Computed values

Ir2GaPb in P-6m2 was studied in DFT-PBEsol, where its volume per atom equals 18.5 Å^3/atom.
Within HSE03, monoclinic SnSi5 in P21/m, No. 11 (+2% biaxial strain parallel to (001)) is found to have a computed energy gap of 0.73 eV.
trigonal gadolinium scandate in P3m1, No. 156 was studied in rSCAN, where its magnetization M equals 1.40 Bohr magnetons per atom.
Within SevenNet-l3i5 (machine-learned potential), tetragonal TaLi2SbO6 in P4/m, No. 83 is found to have a B_0 of 144 GPa.
monoclinic NiPtCo2Si4 in Pm, No. 6 was studied in DFT-PBEsol, where its volume per atom equals 12.4 Å^3/atom.
Within DFT-PBEsol, trigonal MgHgSe2 in P3m1, No. 156 is found to have an E_f of -0.69 eV/atom.
Within PET-MAD-S 1.6 (machine-learned potential), KRbSn2O3 in R-3m (+0.8% biaxial strain in the (0001) plane) is found to have an E_strain of 0.892 meV/atom and a mean in-plane stress σ_∥ (positive = tensile) of 0.781 GPa.
tetragonal Ge3C in P-4m2, No. 115 was studied in PW91, where its DOS within ~0.2 eV of E_F equals 0.102 states/eV per atom.
Within PET-MAD-S 1.6 (machine-learned potential), hexagonal BiY2P3 in P-6m2, No. 187 is found to have an E_f of -1.00 eV/atom.
Within PW91, C15 Co2Zr in Fd-3m, No. 227 (spin-paired calculation) is found to have a DOS within ~0.2 eV of E_F of 1.300 states/eV per atom.
Within DFT-PBE, orthorhombic MnCrB4 in Pmmm, No. 47 (remark: not the ground state; doubtful) is found to have an E_f of -0.31 eV/atom.
tetragonal TiHfC2 in P4/mmm, No. 123 was studied in PET-MAD-S 1.6 (machine-learned potential), where its elastic modulus C44 equals 160.0 GPa, its isotropic Poisson ratio (VRH) equals 0.186, its polycrystalline longitudinal sound velocity equals 7.093 km s⁻¹, its transverse elastic wave velocity in the polycrystal equals 4.406 km s⁻¹ and its Debye temperature from elastic constants equals 641.9 K.
In the lab, TaPb2ScO6 (Fm-3m) shows a = 8.136 Å (powder X-ray diffraction). cubic double perovskite TaPb2ScO6 was studied in DFT-PBE, where its lattice parameter a equals 8.195 angstrom, its ρ_calc equals 8.886 g/cc and its ⟨d_NN⟩ equals 2.190 angstrom.
monoclinic SnHfSi2O8 in P2, No. 3 (+1% biaxial strain parallel to (010)) was studied in DFT-PBE, where its volume per atom equals 11.4 Å^3/atom.
Within DFT (r2SCAN), wurtzite gallium nitride (under biaxial strain of +4.5% in the (0001) plane, other dimensions fixed) is found to have an E_strain of 63.92 meV/atom and a mean in-plane stress σ_∥ (positive = tensile) of 18.02 GPa.
tetragonal TaSiC2 in P-4m2, No. 115 was studied in PET-OMat-S (machine-learned potential), where its Voigt–Reuss–Hill shear modulus equals 56.98 GPa, its aggregate Young's modulus Y (VRH) equals 155.3 GPa, its elastic modulus C11 equals 311.2 GPa, its elastic modulus C12 equals 84.13 GPa, its elastic modulus C13 equals 152.0 GPa and its elastic modulus C33 equals 310.1 GPa.
orthorhombic Zr2PbBaO6 in Pmm2, No. 25 was studied in DFT-PBEsol, where its effective mass of electrons equals 0.68 m_e.
ZnF2 in Pbcn was studied in DFT-PBE (remark: doubtful), where its m_h* (harmonic average over directions) equals 3.592 m_e.
NbAg in R-3m was studied in DFT-PBE (remark: doubtful: it includes the strain energy of another functional's geometry), where its structural energy difference relative to the Pmma form equals 7.71 meV/atom.
AuZn3 in Pm-3m was studied in MACE-MPA-0 (machine-learned potential), where its Voigt–Reuss–Hill shear modulus equals 19.59 GPa, its aggregate Young's modulus Y (VRH) equals 54.90 GPa, its elastic modulus C11 equals 121.9 GPa, its elastic modulus C12 equals 77.66 GPa, its elastic modulus C44 equals 18.07 GPa and its isotropic Poisson ratio (VRH) equals 0.401.
Within LAK, rhombohedral hafnium silicate in R-3m, No. 166 is found to have a computed E_g^dir of 2.344 eV.
tetragonal HgCu2SiSe4 in I-4, No. 82 was studied in MACE-MPA-0+D3(BJ) (machine-learned potential), where its lowest zone-centre optic mode frequency (negative when imaginary) equals 41.48 1/cm.
orthorhombic Sn3WO8 in Pmmm, No. 47 (+0.5% biaxial strain parallel to (100)) was studied in DFT-PBEsol, where its distance from W to its farthest first-shell neighbor equals 2.061 angstrom and its strain component in the direction normal to (100) equals -0.407 %.
Within r²SCAN+rVV10, cubic tin monoxide in F-43m, No. 216 (remark: doubtful: it includes the strain energy of another functional's geometry) is found to have a structural energy difference relative to the Cmc21 form of 494.0 meV/atom.